Calculated properties

| formula | symmetry | case | functional | volume [Å3/atom] | lab value |
|---|---|---|---|---|---|
| Ru2ZnP | P4/mmm | - | rev-vdW-DF2 | 13.0 | - |
| Ni2CuIn | P4/mmm | - | DFT (LDA) | 12.4 | - |
| NaIrSSe | R3m | - | DFT-r2SCAN | 19.4 | - |
| TiSn3S6Se2 | R-3m | - | PET-MAD-S 1.6 (machine-learned potential) | 23.7 | - |
| BaSr2Tl3Sn3H3 | R3 | - | MACE-MPA-0 (machine-learned potential) | 26.0 | - |
| Sr2PtPd3 | R-3m | (10-10) biaxial strain, ε = -0.8% | PET-MAD-S 1.6 (machine-learned potential) | 20.0 | - |
| γ-H2CdO2 | - | (001) biaxial strain, ε = +2% | DFT-PBEsol | 9.9 | unstrained H2CdO2 (Cm): volume = 9.85 Å³/atom (diffraction) |
| ScGaN2 | P2/m | - | r²SCAN0 | 10.3 | - |
| InGa4PAs4 | Cm | - | DFT-HSE06 | 23.4 | - |
| Y3AuAl3Si2 | P-62m | - | MS-PBEl | 19.8 | - |
| YMo2Al4 | I4/mmm | - | DFT-PBEsol | 16.9 | - |
| Na2HgSnSe2S2 | C2 | - | DFT-r2SCAN | 28.7 | - |
| MgHg2Te3 | P3m1 | - | GAM | 38.2 | - |
| TiSn3S5Se3 | P3m1 | - | rVV10 | 24.0 | - |
| Ga2AlAs3 | I-4m2 | +2% biaxial strain in the (001) plane | PET-OMAD-S (machine-learned potential) | 23.2 | - |
| Sr2PtAu3 | R-3m | - | DFT-HSE06 | 22.2 | - |
| Mg3Zn3S2Te4 | P3m1 | - | MACE-MPA-0 (machine-learned potential) | 28.7 | - |
| pyrite-type PdN2 | Pa-3 | - | DFT (LDA) | 9.1 | - |
| CuPbBi | F-43m | under an applied pressure of 3 GPa | r²SCAN+SOC | 24.6 | - |
| GeAs2Te4 | R-3m | ε_[1-100] = -3.6%, uniaxial | DFT (LDA) | 26.3 | - |
| Mn2C | Pnnm | - | r²SCAN+rVV10 | 10.4 | - |
| Zr3C2 | P-3m1 | -0.75% biaxial strain in the (11-20) plane | DFT-PBEsol | 15.1 | - |
| InAlB2P4 | Pmm2 | under an applied pressure of 2.5 GPa | DFT (LDA) | 15.9 | - |
| Na2AcYS4 | P2/m | - | MS-PBEl | 25.7 | - |
| Sc2InAl2N5 | C2/m | (001) biaxial strain, ε = -1% | DFT-r2SCAN | 10.3 | - |
| Ga3P2As | I-4m2 | - | PET-OMat-S (machine-learned potential) | 21.8 | - |
| GaBP2 | P-4m2 | ε_[100] = -0.8%, uniaxial | DFT (LDA) | 15.3 | - |
| Ca2RhZn3 | R-3m | - | rVV10 | 19.3 | - |
| Ca2Cu2SiGe | P-6m2 | - | SevenNet-0 (machine-learned potential) | 20.8 | - |
| YLuV2Se8 | I-4 | (001) biaxial strain, ε = +1.5% | PET-MAD-S 1.6 (machine-learned potential) | 24.9 | - |
| Zr4GaC2P | P-6m2 | - | DFT (LDA) | 15.6 | - |
| HfHgS2 | R-3m | - | optB88-vdW | 27.1 | - |